First-principles data

[GGA-PBE] AlScY6N8 in P2/m, no. 10: computed smallest direct gap = 0.194 eV
[rSCAN] Sn4Pb2S3Se3 in Pm, no. 6, uniaxially strained by -1.5% along [001], zero transverse strain: computed smallest direct gap = 0.584 eV
[rSCAN] AlGaO3 in Cm, no. 8: computed smallest direct gap = 4.088 eV; vs experimental value: AlGaO3 (alloy, R-3c): band gap = 6.45 eV (film, XPS energy-loss onset)
[RPBE] ordered ZnSe0.5Te0.5 in R3m, no. 160, uniaxial strain ∥ [0001]: -2%: computed smallest direct gap = 0.813 eV; vs experimental value: unstrained ZnSe0.5Te0.5 (alloy, F-43m): band gap = 2.12 eV
[WC] ordered Mg0.25Zn0.75O in P3m1, no. 156, +0.8% (0001) biaxial strain: computed smallest direct gap = 1.111 eV; vs experimental value: Mg0.25Zn0.75O (alloy, wurtzite, P63mc): band gap = 3.8 eV (film, 300 K, optical absorption)
[HSE06@PBE] In2PBr, 2D sheet, strained -1.2% along both in-plane axes: computed smallest direct gap = 1.555 eV
[rev-vdW-DF2] zinc-blende HfC in F-43m, at 8 GPa: computed smallest direct gap = 0.208 eV
[HSE] ordered Hf0.5Ti0.5O2 in Cmmm, no. 65: computed smallest direct gap = 3.866 eV
[HSEsol] Na3Sb in P63/mmc, on the lattice of Na3As: computed smallest direct gap = 1.510 eV; vs experimental value: Na3Sb (hexagonal, Na3As type, P63/mmc): band gap = 1.1 eV (n-type)
[HSE06+D3(BJ)-ATM] InS, 2D sheet: computed smallest direct gap = 2.936 eV
[HSE] ordered Sc0.25In0.75N in P3m1, no. 156, +1.6% (0001) biaxial strain, out-of-plane dimension fixed: computed smallest direct gap = 1.483 eV
[HSE06@PBE] α-Mg2SiO4, P = 2.5 GPa: computed smallest direct gap = 6.854 eV; vs experimental value: Mg2SiO4 (forsterite, olivine, Pnma) at ambient pressure: band gap = 8.8 eV (approximate)
[GGA-PBEsol] wurtzite GaP, uniaxially strained by -2.4% along [0001], zero transverse strain: computed smallest direct gap = 1.123 eV; vs experimental value: GaP (P63mc): band gap = 2.19 eV (nanostructure, film, 10 K, photoluminescence excitation)
[HSE06@PBE] ordered PbS0.5Se0.5 in R-3m, no. 166, +0.5% (0001) biaxial strain: computed smallest direct gap = 0.604 eV; vs experimental value: unstrained PbS0.5Se0.5 (alloy, Fm-3m): band gap = 0.33 eV (300 K)
[r2SCAN+D3(BJ)] Al2ScBiO6 in P21/c, no. 14, keeping the LuScAl2O6 lattice: computed smallest direct gap = 2.412 eV
[HSE06@PBE] cubic SbRb3 in Fm-3m: computed smallest direct gap = 1.227 eV; vs experimental value: band gap = 1.0 eV (β)
[DFT-LDA] SnTiBa2O6 in P4/mmm, no. 123: computed smallest direct gap = 2.046 eV
[GW (G0W0@PBE)] C40 CrSi2 in P6222: computed smallest direct gap = 0.678 eV; vs experimental value: smallest direct gap = 0.67 eV (optical absorption)
[HSE06@PBE] ZrHfMg2O6 in P4/mmm, no. 123: computed smallest direct gap = 2.646 eV
[r²SCAN] BaGa2ZrO6 in P4/mmm: computed smallest direct gap = 2.576 eV
[PBE0] Nb4Na2O11 in C2/m, no. 12: computed smallest direct gap = 4.971 eV; vs experimental value: Nb4Na2O11 (C2/c): band gap = 3.6 eV (powder)
[GGA-PBEsol] Sb2SeTe2, 2D sheet, strained -0.5% along both in-plane axes: computed smallest direct gap = 0.890 eV
[GW (G0W0@PBE)] Zr2PbBaO6 in Cm, no. 8 (remark: doubtful: the step to a band edge, which was taken from another method's bands, may not hold here): computed smallest direct gap = 5.095 eV
[DFT-LDA] InGa3Te4 in P3m1 (remark: doubtful: the gap is so narrow that the bands may be crossed or inverted): computed smallest direct gap = 0.132 eV
[HSE06@PBE] w-AlN, uniaxially strained by +1% along [0001], zero transverse strain: computed smallest direct gap = 5.487 eV; vs experimental value: unstrained AlN (wurtzite, P63mc): band gap = 6.2 eV (298 K)
[HSE06@PBE] ordered MoS0.25Se1.75 in P3m1, no. 156: computed smallest direct gap = 1.518 eV
[GGA-PBEsol] CsAu in Pm-3m, -0.75% uniaxial strain along [111]: computed smallest direct gap = 1.073 eV
[GW (G0W0@PBE)] antifluorite Li2Se: computed smallest direct gap = 5.010 eV
[PBE0@PBE] ordered GaSe0.5S0.5 in R3m, no. 160: computed smallest direct gap = 2.512 eV
[GGA-PBEsol] LaAgF4 in P-6m2, no. 187: computed smallest direct gap = 2.441 eV
[SCAN] Ga2BAl3N6 in P31m, no. 157, +1% (0001) biaxial strain: computed smallest direct gap = 3.639 eV
[r2SCAN+SOC] Mg2SeTe in R3m: computed smallest direct gap = 2.122 eV